Calculated properties

γ-Si3N4 in Fd-3m, +1.6% biaxial strain in the (110) plane, other dimensions held
functional: BLYP
calculated VBM–CBM gap: 3.30 eV
experimental value: unstrained Si3N4 (cubic spinel, Fd-3m): band gap = 4.8 eV (powder, soft X-ray absorption and emission spectroscopy)

In2Se in I4/mmm
functional: PBEsol
calculated VBM–CBM gap: 0.00 eV